Simulation summary

Ge3SeS5 (R3); SCAN+rVV10; volume 20 Å³ per atom
AgIn2AsS2 (No. 119); PBEsol; volume 25 Å³ per atom
HfGe (No. 225); r²SCAN; volume 20 Å³ per atom
SrZnSn (No. 194); r²SCAN+rVV10+SOC; volume 28 Å³ per atom
K2Na2HgAs2 (No. 166); r²SCAN; volume 33 Å³ per atom
MgPb3Se3Te (No. 160); PBEsol; volume 30 Å³ per atom
Sr2CaInO (No. 123); HSE06; volume 27 Å³ per atom
YPdHgGe2 (I-4m2); BEEF-vdW; volume 21 Å³ per atom
MgSiF6 (magnesium hexafluorosilicate) (No. 225); PBEsol; volume 12 Å³ per atom
Al3N2As (No. 156); LDA; volume 13 Å³ per atom
Ta5Ni (No. 12); HSE06; volume 17 Å³ per atom
TiTe2 (titanium ditelluride) (No. 166); r²SCAN+D3(BJ); volume 28 Å³ per atom; vs lab value: TiTe2 (P-3m1): volume = 26.76 Å³/atom (diffraction)